Calculated properties

compound	symmetry	theory	result	observed
orthorhombic LuCd2F7	Aem2	r²SCAN	volume 12.3 Å^3/atom	-
orthorhombic InTe2O5F	C222_1	r²SCAN	density 5.86 g/cm^3; decomposition energy (negative if stable) -1 meV/atom; cohesive energy 3.94 eV atom⁻¹	-
hexagonal Rh3Sn	P6_3/mmc	r²SCAN	volume 15.1 Å^3/atom	-
orthorhombic LiAlH4	Pnc2	r²SCAN	volume 8.4 Å^3/atom	LiAlH4 (P21/c): volume 11.47 Å³/atom (diffraction)
hexagonal PaRh6SbAs3	P-6m2	r²SCAN	volume 16.4 Å^3/atom	-
orthorhombic Li2CO3	C222_1	PBE0	volume 9.9 Å^3/atom	Li2CO3 (C2/c): volume 9.74 Å³/atom (diffraction)
orthorhombic Li3AlN2	Ibam	r²SCAN	density 2.27 g/cm^3; decomposition energy (negative if stable) 51 meV/atom; cohesive energy 3.93 eV atom⁻¹	Li3AlN2 (antifluorite type, Ia-3): density 2.33 g/cm³
Mg4MoO3N2	P63/mmc	r²SCAN	bulk modulus 206 GPa	-
Cs4Cu3F8	Immm	GGA-PBE	net spin moment 0.00 μ_B/atom	-
orthorhombic Na6Pt3H10	Fmmm	HSE	calculated Eg 2.57 eV	-
trigonal Co3H	P-3m1	r²SCAN	site magnetic moment (max.) 2.01 Bohr magnetons; μ0M 0.00 T; abs((N_↑ − N_↓)/(N_↑ + N_↓)) at EF 0.0 %; min(E_non-FM) − EFM -28.6 meV per magnetic atom	-
triclinic ordered NI0.5Br0.5O3	P1	DD-r2SCANH with spin-orbit coupling	calculated Eg 4.17 eV	-
TlSbP2Se6	P-31c	r2SCAN+rVV10	O2 mass uptake (step 1) 10.8 %	-
Ta3C2N	P63mc	r²SCAN	density 14.52 g/cm^3; decomposition energy (negative if stable) 97 meV/atom; cohesive energy 8.13 eV atom⁻¹; density of states at the Fermi level 0.14 per eV per atom	-
Mg(BF4)I	P42/ncm	a learned potential, at 300 K with vibrations, on a structure that the potential relaxed and DFT didn't	mean atomic volume at T = 300 K from a machine-learned force field with lattice vibrations 17.29 Å^3/atom	-
orthorhombic V2FePt3	Cmmm	r²SCAN	volume 14.2 Å^3/atom	-
hexagonal CsFeTiO4	P6_3	r2SCAN+U	density 3.71 g/cm^3	-
monoclinic RbAg3S2	C2/m	HSE	calculated Eg 1.15 eV	-
MnO	Pm-3n	r2SCAN+U	net spin moment 0.00 μ_B/atom	-
rhombohedral Zr2Rh3Si	R-3m	r²SCAN	net spin moment 0.00 μ_B/atom	-
triclinic Rb5AuSn4	P-1	r²SCAN	volume 45.0 Å^3/atom	-
orthorhombic MnOF	Pmn2_1	r2SCAN+U	formation energy from the elements -2.32 eV atom⁻¹	-
Rb2NaLuBr6	P21/c	r2SCAN+rVV10	formation energy from the elements -2.03 eV atom⁻¹	-
hexagonal ordered K0.5Na0.5Se0.5S0.5	P6_3mc	HSE	calculated Eg 1.86 eV	-